DFT results

10H-SiC (P3m1); DFT (PBEsol); mean atomic volume 10 A^3/atom; vs experimental value: volume 10.34 Å³/atom (diffraction)
trigonal Ga$_2$AlAs$_3$ (P3m1), +2.4% biaxial strain parallel to (0001), zero out-of-plane strain; DFT (PBEsol); average electron effective mass 0.03 mₑ
WMo3Te8 (Pm); PBE+D3(BJ); shortest W–neighbor distance in the first coordination shell 2.703 angstrom; longest W–neighbour distance in the first coordination sphere 2.865 angstrom
merenskyite (PdTe$_2$), external pressure of 3 GPa; DFT (PBEsol); lattice parameter a 3.997 angstrom; cell parameter along the c axis 4.980 angstrom; mass density 8.714 g/cm^3; avg. NN distance r$_{NN}$ 2.679 angstrom; shortest Pd–neighbor distance in the first coordination shell 2.679 angstrom; longest Pd–neighbour distance in the first coordination sphere 2.679 angstrom; vs experimental value: PdTe2 (Cd(OH)2 (C6) type, P-3m1) at ambient pressure: density 8.3 g/cm³ (single crystal, X-ray density); PdTe2 (CdI2 type, P-3m1) at ambient pressure: a = 4.04 Å
rhombohedral K$_4$PBr (R$\bar{3}$m); DFT (PBEsol); mean atomic volume 40 A^3/atom
Ge$_2$NCl, 2D sheet, biaxially strained in plane by -1%; DFT (LDA); E$_{vac}$ − E$_{CBM}$ 4.4 eV
monoclinic TaVO$_5$ (P2/m), external pressure of 20 GPa; BLYP; harmonic mean of the directional hole effective masses 1.807 mₑ
HgZn3S4 (Cm); PBE+U; computed VBM–CBM gap 1.1 eV
cubic Co$_2$Sb$_2$O$_7$ (Fd$\bar{3}$m); DFT (r2SCAN); magnetic moment per atom 0.0 μB per atom
trigonal NiCuAl$_3$ (P3m1), external pressure of 5 GPa; DFT (PBE); D(E) averaged from about 0.2 eV below to about 0.2 eV above E$_F$ 0.194 states/eV per atom
rhombohedral ordered In$_{1.5}$Al$_{0.5}$O$_3$ (R3); DFT (PBE) (remark: doubtful); harmonic mean of the directional hole effective masses 1.748 mₑ
orthorhombic TaW (Cmmm); DFT (PBE) (remark: without LO-TO splitting); top zone-centre optical mode 191 cm-1
monoclinic ordered Ga$_{0.5}$Al$_{0.5}$Bi (Cm); MACE-MPA-0 (machine-learned potential); heat of formation 0.0 eV/atom
Rb2Mn3Ge5O14 (P1); PBE+U; magnetic moment per atom 0.2 μB per atom
trigonal ZrW$_2$MoN$_4$ (P3m1), uniaxial ε_[11$\bar{2}$0] = +3%, ε$_⊥$ = 0; LAK; D(E) averaged from about 0.2 eV below to about 0.2 eV above E$_F$ 0.377 states/eV per atom
In2Ag3Ge2 (C2/m); DFT (PBE); mean distance between the germanium site and the 6 closest atoms 2.841 angstrom
Hf3SnO8 (P-4m2); PBE0; computed min. direct gap 4.632 eV
cubic TiSi$_2$ (Fm$\bar{3}$m); DFT (LDA); magnetic moment per atom 0.0 μB per atom
tetragonal Al$_2$MnNi (P4/mmm), -4.5% biaxial strain parallel to (100), zero out-of-plane strain; DFT (PBE); magnetic moment per atom 0.5 μB per atom; vs experimental value: unstrained Ni0.5Mn0.5Al (alloy, Pm-3m): saturation moment per atom 0.385 μB (4 K, vibrating sample magnetometry)
hexagonal LaFeGe (P$\bar{6}$2m); DFT (PBE); D(E) averaged from about 0.2 eV below to about 0.2 eV above E$_F$ 0.798 states/eV per atom; spin polarization around the Fermi energy -18.72 %; maximum site-projected spin moment 2.651 μ_B
L12 TiZn3 (Pm-3m); SevenNet-l3i5 (machine-learned potential); incompressibility 101 GPa
trigonal LuTiSeO$_6$ (P312); MACE-MPA-0 (machine-learned potential); G$_H$ 60.36 GPa; Young's modulus E in the Hill approximation 158.6 GPa; elastic stiffness c11 227.1 GPa; elastic stiffness c12 106.9 GPa; elastic stiffness c13 106.1 GPa; elastic stiffness c33 190.0 GPa
cubic ordered Sr$_{0.875}$Ca$_{0.125}$SnO$_3$ (Pm$\bar{3}$m); MACE-MPA-0 (machine-learned potential); lowest optical-branch frequency at the BZ center (negative for an imaginary mode) -185.8 cm-1
rhombohedral KPCO (R3m); DFT (LDA); average electron effective mass 0.75 mₑ